DFT results

With PBEsol, we obtain for Ba2La2AgAuSe2Te4 (Amm2) a D_calc of 6.916 g/cc, a mean NN distance of 2.852 angstrom, an a-axis lattice constant of 11.12 angstrom, a unit-cell edge length b of 4.474 angstrom, a c lattice constant of 14.72 angstrom and an average distance from the La site to its 10 nearest neighbors of 3.315 angstrom.
Calculations on Ag₄BC (P4/mmm, #123) with PBEsol yield a lowest zone-centre optic mode frequency (negative when imaginary) of -35.04 cm-1.
Calculations on ilmenite-type MgGeO3 (R-3) (+1% uniaxial strain along [0001], other dimensions held) with ωB97X yield a theoretical band gap of 11.02 eV. Experiment gives unstrained MgGeO3 (Pbca) an optical gap of 5.68 eV (polycrystal, 295 K, diffuse reflectance).
With TM, we obtain for ScCu2Zn (Fm-3m) (on the lattice of ScAu2Zn) a theoretical band gap of 0.00 eV.
Calculations on Al₂Ga₃InN₆ (Pmm2, #25) with PET-OMAD-S (machine-learned potential) (remark: without LO-TO splitting) yield a highest-frequency Γ mode without LO–TO splitting of 748 cm-1.
Calculations on lithium niobite (LiNbO₂) (-2% uniaxial strain parallel to [112̄0]) with GW (G0W0 from HSE06) yield a theoretical band gap of 2.59 eV.
With PBEsol, we obtain for GeSi₄Sn (Imm2, #44) (pressurized to 0.5 GPa) a theoretical min. direct gap of 0.209 eV.
Calculations on BNiRh₂Y (P4/mmm, #123) (+2% uniaxial strain parallel to [100]) with r2SCAN-L yield a density of electronic states g(E) within roughly 0.2 eV on either side of the Fermi level of 0.070 states/eV per atom, a strain energy of 4.343 meV per atom and a uniaxial stress σ (positive in tension) of 5.027 GPa.
With HSE06, we obtain for MnPt (Pm3̄m, #221) (remark: not the ground state; without LO-TO splitting) a highest-frequency Γ mode without LO–TO splitting of 209 cm-1.
Calculations on Sc2NbZn (P4/mmm) (on the lattice of Sc2ZrZn) with PET-MAD-S 1.6 (machine-learned potential) yield a lowest zone-centre optic mode frequency (negative when imaginary) of 110.4 cm-1.
Calculations on Cu₂MgSc (P6₃/mmc, #194) (cell parameters taken from MgLaCu₂) with r2SCAN (remark: doubtful: it relaxed to a cell whose proportions differ from the given one's by over 8%) yield a theoretical band gap of 0.00 eV.
Calculations on AgAlCsF₆ (C2, #5) with r2SCAN yield a ΔE_f of -2.79 eV atom⁻¹.
Calculations on BeNaSb (P6̄m2, #187) with PET-OMAD-S (machine-learned potential) yield a C44 of 8.34 GPa and a VRH Poisson's ratio of 0.233.
Calculations on CuGe₂Sr (R3̄m, #166) with PBEsol yield a B_0 of 63 GPa.
Calculations on MgScZr₂ (I4̄m2, #119) with r2SCAN yield a ΔE_f of 0.06 eV atom⁻¹.
With PET-OMAD-S (machine-learned potential), we obtain for CdIn2SiAs2P2 (Fmm2) a ΔE_f of -0.17 eV atom⁻¹.
With r2SCAN, we obtain for Ag2CdGeTe2Se2 (C2) (-1.5% biaxial strain in the (100) plane) (remark: without LO-TO splitting) a highest-frequency Γ mode without LO–TO splitting of 258 cm-1.
With LDA, we obtain for CuHfZn₄ (P6/mmm, #191) a density of electronic states g(E) within roughly 0.2 eV on either side of the Fermi level of 0.396 states/eV per atom.
With optB88-vdW, we obtain for ordered Cd₀.₅Hg₀.₅S (P4̄m2, #115) (pressurized to 4 GPa) a theoretical band gap of 0.37 eV.
With HSE06, we obtain for ordered ZrIn₀.₅Al₀.₅ (P4/mmm, #123) (biaxially strained by +1% in the (100) plane, cell otherwise fixed) a theoretical band gap of 0.00 eV.
With PET-OMat-S (machine-learned potential), we obtain for ordered Mg₀.₇₅Zn₀.₂₅Se (Amm2, #38) a ΔE_f of -1.11 eV atom⁻¹.
With PBEsol, we obtain for Cs₂F₆Ti (P3̄m1, #164) (remark: doubtful: two programs disagree under PBEsol; without LO-TO splitting) a highest-frequency Γ mode without LO–TO splitting of 577 cm-1.
With PBEsol, we obtain for ordered W₀.₅Mo₀.₅Rh₃ (P6̄m2, #187) (remark: without LO-TO splitting) a highest-frequency Γ mode without LO–TO splitting of 250 cm-1.
With PBEsol+DMFT, we obtain for AlFe (Imma, #74) (pressurized to 2 GPa) a theoretical band gap of 0.00 eV. As measured, AlFe (Pm-3m) at ambient pressure has a band gap of 0 eV (metallic, no gap).
With r2SCAN, we obtain for AgPd₂Zn (P4/mmm, #123) (cell parameters taken from Au₂AgZn) a density of electronic states g(E) within roughly 0.2 eV on either side of the Fermi level of 0.241 states/eV per atom, an intraband plasma frequency ω_p (isotropic average) of 6.333 eV, a ħω_p,ab of 6.271 eV, an ω_p ∥ c of 6.455 eV, a bulk resistivity × MFP, directional mean of 12.66 10⁻¹⁶ Ω m² and a (ρλ)_ab of 13.04 10⁻¹⁶ Ω m².
With rVV10, we obtain for Bi₃S₃ScTe₃ (Pm, #6) (remark: doubtful) an electron band mass of 0.31 m_0.
Calculations on ordered In₀.₆₂₅Al₀.₃₇₅P (Cm, #8) (cell parameters taken from In₅Al₃As₈) with MACE-MPA-0 (machine-learned potential) yield a lowest zone-centre optic mode frequency (negative when imaginary) of 54.11 cm-1.
Calculations on AlCuNi₄P (P4/mmm, #123) with PBEsol (remark: without LO-TO splitting) yield a highest-frequency Γ mode without LO–TO splitting of 397 cm-1.
Calculations on HfO₁₂Sn₃Zn₄ (P1̄, #2) with r2SCAN yield an average volume per atom of 11.1 Å³ per atom.
With optPBE-vdW, we obtain for Sc₂Si (P3̄m1, #164) (remark: without LO-TO splitting) a highest-frequency Γ mode without LO–TO splitting of 323 cm-1.
Calculations on Al₃Bi₃Ga₂P₂ (R3m, #160) with PBEsol yield an average volume per atom of 26.8 Å³ per atom.
Calculations on β-cristobalite AlO₄P with PBEsol+U yield a lowest zone-centre optic mode frequency (negative when imaginary) of -81.51 cm-1.